Simulation summary

[r²SCAN+D3(BJ)] InS in R-3m: volume per atom = 27 Å^3/atom [experiment: InS (Pnnm): volume 23.29 Å³/atom (diffraction)]
[DFT (r2SCAN)] PdPt₆CaSr₂B₂ in #2, Vac(Sr)⁰ defect, 36-atom host supercell, chemical potentials taken from the elemental phases: formation energy = 2.3 eV
[hybrid DFT (HSE06)] CuAgHf₂ in #99, Ni(Ag) defect, 1 in every 8 substituted: substitutional energy = -0.3 eV
[DFT-PBEsol] Ti4Ni4GeSi3 in Pm, Sc substituting for Ti (next to 1 Ge, 6 Ni and 4 Si), 25% Sc: D(E) averaged from about 0.4 eV below to about 0.4 eV above E_F = 0.645 states/eV per atom
[PET-OMat-S (machine-learned potential)] niobium diarsenide in #12, Mo(Nb) defect, 1 in every 16 substituted: substitutional energy = 0.7 eV
[DFT (LDA)] In₃Au₂PtY₃ in #189, (10-10) facet, d_slab = 13.3 Å (remark: doubtful: it includes the strain energy of another functional's geometry): specific surface energy = 1.6 J/m^2
[r²SCAN+rVV10] Co3Pd in I4/mmm, (100) surface, 7.2 Å film: work function Φ = 4.6 eV
[v2-sregTM] MgYPt2Si2 in P-3m1, (11-20) surface, 6.3 Å film (remark: doubtful): D(E) averaged from about 0.2 eV below to about 0.2 eV above E_F = 0.583 states/eV per atom